{"formula": "C10H18Br2N4S2Sn", "sg": "P-1", "case": "-1.2% uniaxial strain along [010]", "xc": "rVV10", "V/N [Å³/atom]": 11.2, "measured": "unstrained C10H18Br2N4S2Sn (P-1): volume 11.75 Å³/atom (293 K, diffraction)"}
{"formula": "In₄Mg₄Ge", "sg": "#8", "xc": "DFT (r2SCAN)", "V/N [Å³/atom]": 22.8}
{"formula": "Ni₅Ir", "sg": "#189", "xc": "SevenNet-l3i5 (machine-learned potential)", "V/N [Å³/atom]": 11.5}
{"formula": "MgCd3Se3Te", "sg": "P3m1", "xc": "PET-OMAD-S+D3(BJ) (machine-learned potential)", "V/N [Å³/atom]": 28.1}
{"formula": "BiSnCsBr₆", "sg": "#149", "xc": "DFT (r2SCAN)", "V/N [Å³/atom]": 44.3}
{"formula": "Ni₄Ta₃", "sg": "#139", "case": "+1% axial strain in the [100] direction", "xc": "DFT-PBEsol", "V/N [Å³/atom]": 13.5}
{"formula": "AgAu5In4Sb4", "sg": "P-1", "case": "at 6 GPa", "xc": "DFT-PBEsol", "V/N [Å³/atom]": 21.7}
{"formula": "B3 beryllium monosulfide", "case": "ε_biax = +1.5% in the (111) plane", "xc": "WC", "V/N [Å³/atom]": 14.6}
{"formula": "Al₅InPSb₅", "sg": "#156", "xc": "DFT (r2SCAN)", "V/N [Å³/atom]": 28.8}
{"formula": "NiMo₄Ru", "sg": "#156", "case": "P = 2.5 GPa", "xc": "DFT (r2SCAN)", "V/N [Å³/atom]": 14.5}
{"formula": "PtIrPd₆", "sg": "#123", "xc": "SevenNet-l3i5 (machine-learned potential)", "V/N [Å³/atom]": 15.3}
{"formula": "Zr₄AsSe₅", "sg": "#12", "case": "ε_biax = -2.4% in the (001) plane", "xc": "DFT-PBEsol", "V/N [Å³/atom]": 22.1}
{"formula": "ZrW₃S₇Te", "sg": "#156", "case": "P = 4 GPa", "xc": "r2SCAN+D3(BJ)", "V/N [Å³/atom]": 18.5}
{"formula": "ordered Mg₀.₅Hg₀.₅PbAs₂", "sg": "#82", "case": "ε_biax = +1% in the (001) plane", "xc": "DFT (r2SCAN)", "V/N [Å³/atom]": 29.9}
{"formula": "Ir₃V", "sg": "#139", "xc": "DFT-PBEsol", "V/N [Å³/atom]": 13.7, "measured": "Ir3V (Pm-3m): volume 13.83 Å³/atom (diffraction)"}
{"formula": "PtCo₃V₂", "sg": "#5", "xc": "SOGGA11", "V/N [Å³/atom]": 12.7}
{"formula": "C₂H₆Zn", "sg": "#14", "case": "P = 8 GPa", "xc": "PET-OMat-S+D3(BJ) (machine-learned potential)", "V/N [Å³/atom]": 6.9}
{"formula": "Rh₂MoTa", "sg": "#123", "case": "P = 7.5 GPa", "xc": "DFT (r2SCAN)", "V/N [Å³/atom]": 14.7}
{"formula": "Al₇N₅As₂", "sg": "#160", "xc": "DFT-PBEsol", "V/N [Å³/atom]": 13.1}
{"formula": "BiAgCa₂S₄", "sg": "#10", "xc": "DFT-PBEsol", "V/N [Å³/atom]": 22.1}
{"formula": "Zr₃Sr₄O₁₀", "sg": "#139", "case": "+1% axial strain in the [100] direction", "xc": "DFT (r2SCAN)", "V/N [Å³/atom]": 14.9}
{"formula": "Zr3Bi2Sb", "sg": "Cmcm", "xc": "hybrid DFT (HSE06)", "V/N [Å³/atom]": 24.3}
{"formula": "TaSc₂C₂", "sg": "#15", "xc": "HISS+SOC", "V/N [Å³/atom]": 14.4}
{"formula": "Pb₈Te₃SeH₈", "sg": "#12", "xc": "PET-OMat-S (machine-learned potential)", "V/N [Å³/atom]": 21.0}